compound, space group, functional, result, expt.
C14 ZrAl₂, -, B3LYP, volume 17.9 Å³/atom, -
YbCl₂, Pbca, RPBE, lattice constant a 6.912 Å; lattice constant b 13.623 Å; lattice constant c 7.104 Å, "a = 6.7, b = 13.18, c = 6.96 Å (diffraction, on the paper's own axes)"